## rhombohedral TcBe$_{4}$C$_{3}$ [R-3m]
DFT (r2SCAN) results
remark: the magnetic order is undecided
largest atomic moment: 1.01 μB
magnetisation: 0.00 T
size of the spin polarisation at Fermi level: 0.0 %
lead of parallel spins over the best other order: -3.5 meV per magnetic atom

## trigonal FeTi$_{3}$Te$_{6}$ [P-31m]
DFT (r2SCAN) results
largest atomic moment: 3.18 μB
magnetisation: 0.09 T
size of the spin polarisation at Fermi level: 80 %
lead of parallel spins over the best other order: 13 meV per magnetic atom

## tetragonal KGdS$_{4}$ [P4/nbm]
DFT (r2SCAN) results
largest atomic moment: 6.99 μB
magnetisation: 0.00 T
lead of parallel spins over the best other order: -4 meV per magnetic atom

## Cs2CrSnBr6 [P4/mmm]
r2SCAN+rVV10 results
largest atomic moment: 3.61 μB
magnetisation: 0.14 T

## CsPtAg [P4/mmm]
DFT (r2SCAN) results
remark: the magnetic order is undecided
largest atomic moment: 0.21 μB
magnetisation: 0.03 T
size of the spin polarisation at Fermi level: 66 %
lead of parallel spins over the best other order: 0.6 meV per magnetic atom

## rhombohedral La$_{2}$RuC [R-3m]
DFT (r2SCAN) results
largest atomic moment: 0.75 μB
magnetisation: 0.09 T
size of the spin polarisation at Fermi level: 60 %
lead of parallel spins over the best other order: 23 meV per magnetic atom

## hexagonal YRu$_{3}$Si$_{2}$ [P6/mmm]
DFT (r2SCAN) results
remark: the magnetic order is undecided
largest atomic moment: 0.32 μB
magnetisation: 0.11 T
size of the spin polarisation at Fermi level: 23 %
lead of parallel spins over the best other order: 1 meV per magnetic atom

## hexagonal SrCoP [P6$_{3}$/mmc]
DFT (r2SCAN) results
largest atomic moment: 1.56 μB
magnetisation: 0.00 T
size of the spin polarisation at Fermi level: 0.0 %

## triclinic ScIBr [P-1]
r2SCAN+rVV10 results
largest atomic moment: 0.61 μB
magnetisation: 0.13 T

## tetragonal V$_{2}$IrB$_{2}$ [P4/mbm]
DFT (r2SCAN) results
remark: the magnetic order is undecided
largest atomic moment: 0.27 μB
magnetisation: 0.15 T
size of the spin polarisation at Fermi level: 62 %
lead of parallel spins over the best other order: 1 meV per magnetic atom

## orthorhombic MgNiF$_{4}$ [Cmmm]
DFT (r2SCAN) results
largest atomic moment: 1.73 μB
magnetisation: 0.00 T
lead of parallel spins over the best other order: -1 meV per magnetic atom

## tetragonal LiMnSb [P4/nmm]
r2SCAN+rVV10 results
largest atomic moment: 4.21 μB
magnetisation: 0.00 T
lead of parallel spins over the best other order: -305 meV per magnetic atom

## hexagonal Fe$_{3}$GaTe$_{2}$ [P6$_{3}$/mmc]
r2SCAN+rVV10 results
remark: the magnetic order is undecided
largest atomic moment: 2.80 μB
magnetisation: 0.71 T
size of the spin polarisation at Fermi level: 16 %
lead of parallel spins over the best other order: 3 meV per magnetic atom
measured: ordered moment = 1.68 μB (hexagonal layered van der Waals, for Fe, 3 K, vibrating sample magnetometry), saturation moment per atom = 0.8039 μB (hexagonal layered, 2 K, SQUID magnetometry)

## Ti2NbRe [F-43m]
DFT (r2SCAN) results
largest atomic moment: 1.13 μB
magnetisation: 0.44 T
size of the spin polarisation at Fermi level: 9 %
lead of parallel spins over the best other order: 30.8 meV per magnetic atom

## Tl2Mn2O7 [Fd-3m]
hybrid DFT (HSE06) results
largest atomic moment: 2.68 μB
magnetisation: 0.58 T
lead of parallel spins over the best other order: 17 meV per magnetic atom
measured: ordered moment = 2.5 μB (polycrystal, for Mn, 50 K, neutron powder diffraction), saturation magnetisation = 0.4 T

## monoclinic Na$_{2}$TiTaS$_{4}$ [P2/m]
DFT (r2SCAN) results
largest atomic moment: 0.84 μB
magnetisation: 0.00 T
size of the spin polarisation at Fermi level: 0.0 %
lead of parallel spins over the best other order: -38 meV per magnetic atom

## rhombohedral Cs$_{3}$Tl$_{3}$As$_{2}$ [R-3m]
r2SCAN+rVV10 results
largest atomic moment: 0.66 μB
magnetisation: 0.08 T
size of the spin polarisation at Fermi level: 64 %
lead of parallel spins over the best other order: 4 meV per magnetic atom

## tetragonal Sr$_{2}$Nb$_{2}$O$_{5}$ [P4/mmm]
DFT (r2SCAN) results
largest atomic moment: 0.61 μB
magnetisation: 0.00 T
size of the spin polarisation at Fermi level: 0.0 %
lead of parallel spins over the best other order: -14 meV per magnetic atom

## CsLa2Te3 [P-6m2]
BEEF-vdW results
largest atomic moment: 0.20 μB
magnetisation: 0.04 T
size of the spin polarisation at Fermi level: 17 %
lead of parallel spins over the best other order: 0.0 meV per magnetic atom

## tetragonal RbCrF$_{3}$ perovskite
r2SCAN+rVV10 results
largest atomic moment: 3.08 μB
magnetisation: 0.00 T
lead of parallel spins over the best other order: -5 meV per magnetic atom

## triclinic Sr$_{2}$CoSbO$_{6}$ [P-1]
r2SCAN+U results
largest atomic moment: 2.98 μB
magnetisation: 0.00 T
lead of parallel spins over the best other order: -51 meV per magnetic atom

## orthorhombic LaTcGeSi [Cmcm]
DFT (r2SCAN) results
remark: the magnetic order is undecided
largest atomic moment: 0.25 μB
magnetisation: 0.00 T
size of the spin polarisation at Fermi level: 0.0 %
lead of parallel spins over the best other order: 0.0 meV per magnetic atom

## monoclinic Ba$_{4}$AlSi$_{3}$ [Cm]
DFT (r2SCAN) results
largest atomic moment: 0.04 μB
magnetisation: 0.01 T
size of the spin polarisation at Fermi level: 2 %

## cubic perovskite TlMnCl3 [Pm-3m]
r2SCAN+rVV10 results
largest atomic moment: 4.34 μB
magnetisation: 0.00 T
lead of parallel spins over the best other order: -83 meV per magnetic atom
measured: TlMnCl3 (phase not stated): ordered moment = 4.7 μB (for Mn, 77 K)